Calculations on SnGeO4(010) in P21/c, #14 (9.4 Å film) with r2SCAN (remark: doubtful: it includes the strain energy of another functional's geometry) yield a surface energy of 1.32 J/m2.

Calculations on a slab cut parallel to the (111) plane of In (about 9 Å thick, with Ag for the outermost In) with revPBE yield a work function of 3.90 eV.

With r2SCAN, we obtain for MgSiN2(11-20) in P3m1, #156 (6.2 Å film) an ionization energy of 5.10 eV.

With PBEsol, we obtain for a neutral Al-on-Cu antisite (next to 7 Al and 4 Cu) in AgCu4Al5 in Cm (30-atom cell) a mean outward shift of the defect site's first shell of neighbours of 0.058 Å and a largest shift of a host atom of 0.191 Å.

Experimentally, PbTe (Fm-3m) has an electron affinity of 4.6 eV (photoemission). Calculations on the (001) surface of rock-salt PbTe in Fm-3m (12.9 Å film) with WC (remark: doubtful: the k-points may have missed a band edge, or a crossing of bands) yield an electron affinity of 3.55 eV.

With PBEsol, we obtain for a sheet of PdTa2S4Se2 in Cm (1 layer) a calculated band gap of 0.00 eV.

With HSE06@PBE, we obtain for the neutral vacancy in trigonal Se in P3121, #152 (27-atom cell) a calculated gap between filled and empty levels of 0.825 eV.

Calculations on MoSi2-type FeAl2(100) (5.9 Å film) with PBEsol (remark: doubtful) yield a surface energy of 2.70 J/m2.

In experiments on Si0.5Ge0.5 (alloy, amorphous), the optical gap is 1.43 eV (film, hydrogenated a-Si,Ge:H, about 50 at.% Ge, magnetron sputtered, Tauc plot). With r2SCAN, we obtain for zinc-blende SiGe(110) in F-43m, #216 (9.8 Å film, hydrogen-capped) a calculated band gap of 1.31 eV.

Calculations on La2ZnTiO6 in R-3, #148 with PBEsol yield a lattice constant a of 5.605 Å and a lattice constant c of 13.34 Å.

Calculations on Sb replacing Sn in Ba2ZrSnO6 in Fm-3m, #225 (1 in 4) with LDA (remark: doubtful) yield a net spin moment of the cell of 0.406 μB and a largest spin moment on one atom of 0.114 μB.

Calculations on BaSr2Sn3O9 in P-3m1, #164 with r2SCAN (remark: doubtful: the cell and its end members may not have kept one structure) yield an energy of mixing from BaSnO3 and SrSnO3 in the Pm-3m structure of 1.519 meV/atom.